* CuAl2O4 spinel: r2SCAN+SOC density of states within about 0.4 eV of the Fermi energy 0.424 states/eV per atom, max. atomic spin moment m_s 0.662 Bohr magnetons, largest orbital moment magnitude on any atom 0.134 Bohr magnetons
* C2F6Hg2O6S2 in P-1, #2: rMGGAC (remark: doubtful) average electron effective mass 5.19 m_e
* Cs4TaSb3N8 in P-4, #81: DFT (PBEsol) (remark: doubtful) average electron effective mass 0.71 m_e
* GeSi4 in I41/amd, #141: hybrid DFT (HSE06) bulk modulus B 93 GPa
* Mg4Ta2O9 in P321, #150: DFT (PBEsol) computed band gap E_g 1.1 eV
* La2Si2O7 in C2/m, #12: MACE-MPA-0 (machine-learned potential) cell volume per atom 15 Å3/atom [expt.: La2Si2O7 (P-1): volume = 13.17 Å³/atom (diffraction)]
* Zr2N2Te in P-3m1, #164: DFT (r2SCAN) density of states within about 0.2 eV of the Fermi energy 0.109 states/eV per atom
* Mo4Cr3WMn4Ga4 in P-43m, #215: DFT (r2SCAN) (remark: doubtful) E_f 0.0 eV/atom
* Ti10ON in P-1, #2, -1% axial strain in the [001] direction: DFT (r2SCAN) maximum first-shell bond length around titanium 2.093 Å, average strain perpendicular to the loading direction 0.308 %
* LaY4 in Cmmm, #65: DFT (PBEsol) cell volume per atom 32 Å3/atom
* wolframite-type MnMoO4, using the MgMoO4 cell parameters: AM05 net magnetic moment μ 0.8 μ_B/atom
* MgZnLa2In2 in Immm, #71: SOGGA computed band gap E_g 0.0 eV